First-principles data

Crystal; Symmetry; System; Functional; Remark; Result; measured
ordered Hg0.25Zn0.75S0.75Te0.25; No. 160; +1.6% (0001) biaxial strain, out-of-plane dimension fixed; r2SCAN meta-GGA; -; "strain energy E_s 4.743 meV/atom; average in-plane normal stress (+ tensile, − compressive) 2.084 GPa"; -
ordered NaAuSe0.5S2.5; No. 5; -; BLYP; -; m_h* (harmonic average over directions) 1.416 m_0; -
CaLaAg2Pb2; No. 164; -; HSE06 hybrid DFT; -; average volume per atom 26.9 Å³ per atom; -
MgNi2O4; No. 63; using the MgTi2O4 cell parameters; HSE06 hybrid DFT; -; computed band gap 0.00 eV; -
Rb2CoF6; Fm-3m; -; r2SCAN meta-GGA; -; average volume per atom 17.0 Å³ per atom; volume = 16.82 Å³/atom (diffraction)
BaPdAuGa; No. 160; -; HSE06 hybrid DFT; -; Debye temperature derived from elastic moduli 174.5 K; -
BaAgPb6; No. 123; -; DFT (PBEsol); -; "stiffness matrix element C33 62.49 GPa; stiffness matrix element C44 3.01 GPa; Poisson's ratio from the Hill-averaged bulk and shear moduli 0.421; longitudinal sound speed in the polycrystalline material 2.291 km/s; polycrystalline shear wave velocity 0.848 km/s; Debye temperature derived from elastic moduli 89.84 K"; -
MgCu2SiSSe3; Cm; -1.6% biaxial strain in the (001) plane; SCAN+rVV10; -; computed lowest direct bandgap 1.406 eV; -
ZrGe2; No. 139; -; r2SCAN meta-GGA; -; "mass density 7.233 g/cm3; mean NN distance 2.811 Å; unit cell dimension a 3.420 Å; cell parameter along the c axis 9.281 Å; shortest interatomic distance involving Zr 2.938 Å"; -
CaCu3Si2; C2/m; -; vdW-DF-cx; doubtful: it includes the strain energy of another functional's geometry; formation energy from the elements -0.31 eV/atom; -
La2MnCo3P4; No. 115; using the La2MnIr3P4 cell parameters; SCAN+rVV10; -; "density of states within about 0.2 eV of the Fermi energy 0.537 states/eV per atom; spin polarization near the Fermi level -34.17 %; maximum atom-resolved spin moment 3.710 μ_B"; -
ScIrCoB2; No. 119; -; DFT (PBEsol); -; "stiffness matrix element C33 332.2 GPa; stiffness matrix element C44 126.5 GPa; Poisson's ratio from the Hill-averaged bulk and shear moduli 0.260; longitudinal sound speed in the polycrystalline material 6.364 km/s; polycrystalline shear wave velocity 3.623 km/s; Debye temperature derived from elastic moduli 538.4 K"; -
W4CuAgGa2; No. 6; -; HSE06 hybrid DFT; -; density of states within about 0.2 eV of the Fermi energy 0.381 states/eV per atom; -
AgAu5In4Sb4; P-1; +1% biaxial strain in the (100) plane; r2SCAN meta-GGA; -; "maximum first-shell bond length around indium 2.928 Å; ε_zz (z normal to the (100) plane) -1.017 %"; -
Nb5MoC3N3; No. 156; -; PET-OMat-S (machine-learned potential); -; average volume per atom 11.2 Å³ per atom; -
SbS; No. 164; (0001) biaxial strain, ε = +0.5%; PBEsol+D3; doubtful: it relaxed to a cell whose proportions differ from the given one's by over 8%; average volume per atom 24.0 Å³ per atom; -